Crystal & Symmetry & System & Method & Volume [Å³ per atom] & observed \\
\hline
2H-gallium phosphide & - & +2% biaxial strain in the (0001) plane & PET-OMat-S (machine-learned potential) & 21.6 & unstrained GaP (F-43m): volume 20.24 Å³/atom (diffraction) \\
Bi2S3 & R-3m & +0.75% biaxial strain in the (0001) plane & optB88-vdW & 27.1 & unstrained Bi2S3 (Pnma): volume 25.11 Å³/atom (diffraction) \\
SrBaZr2O6 & P4/mmm & +0.75% uniaxial strain along [100] & rigid-ion Morse (force field) & 14.7 & - \\
NbWAl$_{6}$ & P4/mmm & - & PET-OMat-S (machine-learned potential) & 15.6 & - \\
AuAg$_{3}$In$_{3}$Ga & Amm2 & - & AM05 & 19.2 & - \\
cubic lead titanate & Pm-3m & at 2.5 GPa & CHGNet 0.3.0 (machine-learned potential) & 12.4 & PbTiO3 (P4mm) at ambient pressure: volume 12.63 Å³/atom (diffraction) \\
GeAl2Te4 & R-3m & - & rev-vdW-DF2 & 27.5 & - \\
YScAlInN$_{4}$ & Cm & +1.2% uniaxial strain along [001] & PET-MAD-S 1.6 (machine-learned potential) & 12.1 & - \\
Zr$_{2}$HfO$_{6}$ & I4/mmm & at 4.5 GPa & DFT (PBEsol) & 10.6 & - \\
AuIn$_{4}$ & I4/mmm & - & DFT (PBE) & 25.1 & - \\
La$_{3}$ScO$_{6}$ & R3 & - & DFT (PBEsol) & 17.2 & - \\
RbKNb$_{2}$O$_{6}$ & P4/mmm & -1.6% uniaxial strain along [001] & DFT (PBEsol) & 12.7 & - \\